vdW-DF3-opt2 run on beta-lithium aluminide finished: unit cell dimension a = 6.330 Å; vs experiment: a = 6.369 Å (300 K)
r2SCAN meta-GGA run on chalcopyrite copper iron sulfide finished: unit cell dimension a = 5.261 Å, length of lattice vector c = 10.391 Å; vs experiment: a = 5.29 Å (chalcopyrite, 298 K)
QSGW with the vertex run on NaCl-type strontium telluride, lattice parameters and atomic positions from r2SCAN+rVV10 finished: calculated energy gap = 3.32 eV; vs experiment: smallest direct gap = 3.6 eV (optical spectroscopy)
r2SCAN meta-GGA run on perovskite potassium magnesium fluoride (Pm3̄m, no. 221) (remark: the highest of several) finished: zone-center LO phonon frequency = 567 1/cm
optB86b-vdW run on rock salt sodium fluoride (Fm3̄m, no. 225) finished: unit cell dimension a = 4.650 Å; vs experiment: a = 4.628 Å (halite structure)
RPBE run on tetragonal strontium molybdate finished: formation energy = -2.46 eV atom⁻¹; vs experiment: formation enthalpy = -370 kcal/mol, or -2.67 eV/atom (298 K)
r2SCAN+rVV10 run on cubic mercuric fluoride finished: volume per atom = 14.0 Å³/atom; vs experiment: volume = 14.17 Å³/atom (diffraction)
PBE0 run on farringtonite magnesium phosphate (P2₁/c, no. 14) finished: calculated Eg^dir = 7.88 eV
rVV10 run on orthorhombic antimony selenide (Pnma, no. 62) finished: formation energy = -0.24 eV atom⁻¹; vs experiment: formation enthalpy = -0.265 eV/atom (298 K, high-temperature calorimetry)
G0W0@r2SCAN run on tetragonal thallium indium ditelluride (I4/mcm, no. 140), lattice parameters and atomic positions from r2SCAN+rVV10 finished: calculated Eg^dir = 1.41 eV
PET-OMATPES (a learned potential that was trained on r2SCAN), at its own relaxed structure and not DFT's run on tetragonal diplatinum silicide finished: volume per atom = 15.6 Å³/atom; vs experiment: volume = 15.49 Å³/atom (diffraction)
HSE06 hybrid DFT run on dhcp La (P63/mmc) finished: C33 = 48.6 GPa, C44 = 13.0 GPa, C66 = 14.0 GPa
DFT (PBEsol) run on NaCl-type ytterbium monosulfide finished: unit cell dimension a = 5.460 Å; vs experiment: a = 5.691 Å
revTPSS run on CsCl-type TmAu (Pm-3m) finished: unit cell dimension a = 3.505 Å; vs experiment: a = 3.52 Å (diffraction)
G0W0@PBE run on Cd₁₂Ge₁₇B₈O₅₈ (P4̄, no. 81), geometry: r2SCAN finished: calculated energy gap = 4.18 eV; vs experiment: Cd12Ge17B8O58 (phase not stated): band gap = 4.27 eV (powder)
r2SCAN+D3 run on CsCl-type YAu finished: unit cell dimension a = 3.565 Å; vs experiment: a = 3.559 Å (diffraction)
HSE06 hybrid DFT run on Sr₂Si₅N₈ (Pmn2₁, no. 31) finished: unit cell dimension a = 5.697 Å, cell parameter along the b axis = 6.828 Å, length of lattice vector c = 9.319 Å
vdW-DF2 run on LiYF4 (I41/a) finished: formation energy = -4.10 eV atom⁻¹
r2SCAN meta-GGA run on Gd₄GaSbS₉ (Aea2, no. 41) finished: unit cell dimension a = 13.603 Å, cell parameter along the b axis = 13.979 Å, length of lattice vector c = 14.227 Å; vs experiment: a = 13.573, b = 13.896, c = 14.098 Å (293 K, diffraction, on the paper's own axes)
DFT (PBEsol) run on spinel CuV₂S₄ finished: spin moment per Cu atom = 0.00 μ_B, spin moment per V atom = 0.90 μ_B
DFT (PBEsol) run on Mg2GeSe4 (Pnma) finished: volume per atom = 23.6 Å³/atom
HISS run on B1 cesium fluoride, geometry: r2SCAN finished: calculated energy gap = 8.19 eV; vs experiment: band gap = 10.0 eV
revPBE run on terbium manganite (Pnma, no. 62) (remark: without LO-TO splitting) finished: highest Γ-point phonon frequency = 607 1/cm; vs experiment: highest zone-centre phonon = 612.2 cm⁻¹ (powder, polarized micro-Raman at room temperature)
r2SCAN-L run on titanium tetrachloride (P2₁/c, no. 14) finished: formation energy = -1.79 eV atom⁻¹